Computed values

Task: estimate the HSE06+D3 result for ordered Hg0.2Cd0.8Te (space group No. 160).
Answer: computed minimum vertical gap between the valence and conduction bands 1.13 eV, computed E_g^SOC 0.82 eV, calculated density 6.38 g/cm^3 and formation energy ΔE_cp relative to the most competing phases 2 meV atom⁻¹
Measurements on Hg0.2Cd0.8Te (alloy, F-43m) find a band gap of 1.05 eV (300 K, optical transmission).